First-principles data

DFT-LDA predicts that Cs2LiGaH4F2 (C2/m) has an energy relative to the composition-weighted average of Cs$_2$LiGaF$_6$ and Cs$_2$LiGaH$_6$ in their P$\bar{3}$m1 forms of -12.62 meV atom⁻¹.
DFT-LDA predicts that Pd$_3$In$_2$PCl (R3m, rhombohedral) has a density of states within about 0.4 eV of the Fermi energy of 0.404 states/eV per atom.
rev-vdW-DF2 gives SnPtSe4 (P21/m) an average spacing between adjacent layers of 5.667 Å.
GGA-PBEsol predicts that a thin film exposing the (10$\bar{1}$0) face of GaN (gallium(III) nitride) (thickness ≈ 11 Å, Al substituted for the outermost Ga) has an electron affinity (EA) of 3.87 eV.
GGA-PBEsol predicts that the (11$\bar{2}$0) surface of InGaN$_2$ (P3m1, trigonal) (d$_{slab}$ = 6.7 Å) has a surface energy of 1.38 J m-2.
GGA-PBE predicts that a two-dimensional crystal of GeSSe (remark: doubtful) has an E$_{vac}$ − E$_{VBM}$ of 5.66 eV.
WC predicts that 3C-SiC (F-43m) has an atomic volume of 10.5 Å³ per atom. Experiment gives it a volume of 10.35 Å³/atom (diffraction).
MS2 predicts that the (0 1 0) surface of Pb$_5$SnSe$_6$ (C2/m, monoclinic) (d$_{slab}$ = 6.4 Å) (remark: doubtful: it includes the strain energy of another functional's geometry) has a surface energy of 0.53 J m-2.
GGA-PBEsol gives SiC3 (P-4m2) (remark: doubtful: the cell and its end members may not have kept one structure) a mixing energy relative to Si and C in the Fd$\bar{3}$m structure of 407.3 meV atom⁻¹.
RPBE predicts that the (110) surface of NiRu (P4/mmm) (5.4 Å film) (remark: doubtful: it includes the strain energy of another functional's geometry) has a surface energy of 2.40 J m-2.
GGA-PBEsol predicts that Zr10CuAuSn6 (P-31m) (remark: doubtful: it includes the strain energy of another functional's geometry) has a formation energy from the elements of -0.63 eV atom⁻¹.
WC gives the (1 0 0) surface of LaScSi (I4/mmm, tetragonal) (d$_{slab}$ = 4.3 Å) a WF of 1.80 eV.
GGA-PBE predicts that the $\mathrm{P_{C}}$ defect (site 4 of 4) in ZrTa$_6$C$_7$ (C2/m, monoclinic) (1 out of 21) has an energy of substitution of 1.42 eV.
r²SCAN gives the (1 0 0) surface of TiTaGe$_2$Si$_2$ (C2, monoclinic) (d$_{slab}$ = 8.5 Å) a density of states within about 0.2 eV of the Fermi energy of 0.470 states/eV per atom.
PBE0@PBE predicts that the (1 0 0) surface of InAl$_2$P$_2$As (Imm2, orthorhombic) (d$_{slab}$ = 8.0 Å) has a calculated min. direct gap of 2.971 eV.
revPBE+D3(BJ) predicts that a two-dimensional crystal of BiTeI (bismuth telluride iodide) (P3m1, trigonal) (3-layer slab) (remark: doubtful) has an electron affinity (EA) of 3.61 eV.
GGA-PBE predicts that the (10$\bar{1}$0) surface of Hf$_2$S (dihafnium sulfide) (P6$_3$/mmc, hexagonal) (d$_{slab}$ = 11.7 Å) has a WF of 3.93 eV.
revTPSS gives the (100) surface of marcasite-type RuSb2 (Pnnm) (15.0 Å film) (remark: doubtful: it includes the strain energy of another functional's geometry) a surface energy of 1.91 J m-2.
MS2 predicts that a two-dimensional crystal of PtS$_2$ (platinum(IV) sulfide) (P$\bar{3}$m1, trigonal) (4-layer slab) has an E$_{vac}$ − E$_{VBM}$ of 5.43 eV.
PET-OMat-S (machine-learned potential) gives a neutral As vacancy in CuPt-ordered Ga2PAs (R3m) (28-atom cell, from the pure elements) a defect formation energy of 2.73 eV.
GGA-PBEsol predicts that Cd substituting for Sc (site 1 of 3) in YSc2N3 (C2/m) (1 in 8) has a calculated largest spacing between adjacent energy levels near the Fermi level of 0.490 eV and a calculated E$_{gap}$ (HOMO-LUMO) of 0.000 eV.
GGA-PBEsol predicts that YAuZn$_4$ (P6/mmm, hexagonal) has a calculated E$_g$ of 0.00 eV.
r²SCAN gives Al$_3$In$_5$Ga$_2$As$_4$Sb$_6$ (Pm, monoclinic) an atomic volume of 29.4 Å³ per atom.
PET-MAD-S 1.6 (machine-learned potential) gives K$_5$Ba$_2$Sb$_3$ (I4/mmm, tetragonal) a compression modulus of 15 GPa.
GGA-PBEsol predicts that the $\mathrm{V_{Cu}}$ (q = 0) defect in RuCuAl$_4$ (R$\bar{3}$m, rhombohedral) (periodic cell with 24 atoms) has a density of states within about 0.4 eV of the Fermi energy of 0.389 states/eV per atom.
GGA-PBEsol predicts that the (0 1 0) surface of Ge$_2$SiN$_4$ (P2$_1$/m, monoclinic) (d$_{slab}$ = 6.0 Å) has a mean nearest-neighbor separation of 1.737 Å, a slab thickness between the outermost nuclei of 5.128 Å and a shortest interatomic distance of 1.634 Å.
r2SCAN+D3(BJ) predicts that the (11$\bar{2}$0) surface of Ga$_3$Al$_2$P$_5$ (R3m, rhombohedral) (d$_{slab}$ = 5.8 Å) has an electron affinity (EA) of 5.01 eV.
r²SCAN predicts that the (11-20) surface of InGaZnO4 (R3m) (8.4 Å film) (remark: doubtful: the cell's symmetry or starting geometry may have kept it from a lower structure) has an E$_{vac}$ − E$_{VBM}$ of 6.23 eV.
GGA-PBE predicts that Ga$_6$PNAs$_3$Sb (Cm, monoclinic) has an atomic volume of 21.8 Å³ per atom.
PET-MAD-S 1.6+D3(BJ) (machine-learned potential) predicts that the (11$\bar{2}$0) surface of MgZnO$_2$ (P3m1, trigonal) (d$_{slab}$ = 6.6 Å) has a surface energy of 1.56 J m-2.
PBE+D3(BJ) predicts that a sheet of GaS (R-3m) (2 layers) has a cleavage energy E$_{cl}$ of 0.30 J m-2.
r²SCAN gives the $\mathrm{V_{C}}$ (q = 0) defect in Mo$_2$GaC MAX phase (P6$_3$/mmc, hexagonal) (relative to the pure elements, supercell of 32 atoms) a defect formation energy of 0.05 eV.